| compound | space group | system | measured | method | remark | result |
|---|---|---|---|---|---|---|
| LiAlGeTe4 | I-4, no. 82 | - | - | r²SCAN+rVV10 | - | cell volume per atom 31.0 Å³ per atom |
| AlB2-type HfB2 | - | - | volume 9.90 Å³/atom (diffraction) | DFT-r2SCAN | - | cell volume per atom 9.9 Å³ per atom |
| yttrium iridium germanide Y2Ir2Ge | Immm, no. 71 | - | - | DFT-r2SCAN | - | cell volume per atom 20.0 Å³ per atom |
| alpha-MoO3 | Pnma, no. 62 | - | density 4.69 g/cm³ (orthorhombic), cohesive energy 5.5367 eV per atom (rhombic, 0 K) | DFT-r2SCAN | - | density 4.60 g/cm^3; atomization energy per atom 5.58 eV atom⁻¹ |
| strontium calcium nitride SrCaN | R3m, no. 160 | - | - | DFT-r2SCAN | - | formation energy from the elements -0.77 eV atom⁻¹ |
| Ce2Si2O7 | P21/c | - | - | DFT-HSE06 | - | computed Eg 4.35 eV |
| Hf6C5O | C2/m, no. 12 | (131) slab | - | RPBE | on (131), O next to Hf, H to C and Hf | RPBE activation energy for H2O* dissociation 0.18 eV; H2O dissociation TS energy (RPBE) -0.28 eV |
| Na5Y4Si4O16F | I-4 | - | - | PBEsol ΔSCF, scaled to measurement | - | estimated E_abs (Ce³⁺, lowest 4f→5d) 3.72 eV |
| double perovskite Ba2MgUO6 | - | (110) slab | - | DFT-r2SCAN | may be polar | surface energy σ 2.56 J/m2 |
| LiPN2 | I-42d, no. 122 | - | - | DFT-r2SCAN | - | K0 145 GPa |
| intermetallic MnCu4In | P6_3mc, no. 186 | (0001) slab | - | DFT-r2SCAN | - | surface energy σ 1.53 J/m2 |
| intermetallic Ag5Au4Zn2 | C2/m, no. 12 | - | - | DFT-r2SCAN | - | net magnetization 0.00 μB/atom |